Calculated properties

A (001)-oriented surface of wolframite-type WNiO₄ (5.0 Å film) was studied in GGA-PBE, where its EA equals 6.36 eV. Al replacing Ge (Al_Ge) in GeSi₃C₃Sn [P3m1, trigonal] (1 in 4) was studied in PET-OMat-S (machine-learned potential), where its substitutional energy equals 0.02 eV. Within RPBE, a (110) film of W (about 11 Å thick, with Au for the outermost W) is found to have an electron work function of 4.84 eV. Within GGA-PBE, a neutral In vacancy (V_In) in In₂PN [P4̄m2, tetragonal] (32-atom cell) (remark: doubtful: the moment doesn't fit the electron count, so bands are partly filled on this k-mesh) is found to have a total magnetic moment per cell of 0.731 Bohr magnetons and a maximum atom-resolved spin moment of 0.153 Bohr magnetons. Neutral Sc on the Ga site (Sc_Ga) in Al₃Ga₂ScN₆ [C2/m, monoclinic] (36-atom cell, from the pure elements) was studied in GGA-PBE, where its ΔE_f equals -3.61 eV. Within GGA-PBE, the (010) surface of HfGe2 [Cmcm] (7.4 Å film) (remark: doubtful: it includes the strain energy of another functional's geometry) is found to have a surface energy σ of 1.18 J/m^2. A neutral Sb vacancy (V_Sb) in AlInPSb [P3m1, trigonal] (36-atom cell) was studied in r²SCAN, where its average outward displacement of the defect's nearest neighbors equals -0.177 Å and its maximum host-atom displacement equals 0.607 Å. Within HSE06@PBE, a (010)-oriented surface of Zn₄CaSrP₄ [C2/m, monoclinic] (4.0 Å film) is found to have a theoretical lowest direct bandgap of 2.336 eV. A sheet of CNH₆F [R3m, rhombohedral] (3 layers) was studied in LDA (remark: doubtful), where its ionization potential (IP) equals 8.11 eV. Neutral interstitial Al (Alᵢ) in wurtzite AlAs [P6₃mc, hexagonal] (36-atom cell, As-rich) was studied in GGA-PBE (remark: doubtful: it includes the strain energy of another functional's geometry), where its ΔE_f equals 4.08 eV. Within GGA-PBEsol, H replacing O (H_O) (next to 2 Ta) in SnTaBa₂O₆ [P4/mmm, tetragonal] (16.7% H) is found to have a density of electronic states g(E) within roughly 0.4 eV on either side of the Fermi level of 0.210 states/eV per atom. When SiO2 (C2221) is measured, the volume is 15.08 Å³/atom (diffraction). Within BKS (force field), orthorhombic tridymite (SiO₂) [C222₁, orthorhombic] is found to have an atomic volume of 14.8 Å^3/atom. Ag₄Na₂S₃ [C2/m, monoclinic] was studied in r²SCAN, where its theoretical E_g equals 0.17 eV. A sheet of TiHfS₄ [P2/m, monoclinic] (2 layers) was studied in SCAN, where its ionization potential (IP) equals 6.33 eV. Within PBE+D3(BJ), a sheet of Sb₄Se₃S₃ [P2/m, monoclinic] (1 layer) is found to have a formation enthalpy of -0.24 eV per atom. Within r²SCAN, a (112̄0)-oriented surface of AlBN₂ [R3m, rhombohedral] (14.2 Å film) (remark: doubtful: the cells may differ in a second way, such as a distortion that only some of them made, so their differences needn't come from the stated change) is found to have an ionization potential (IP) of 4.92 eV.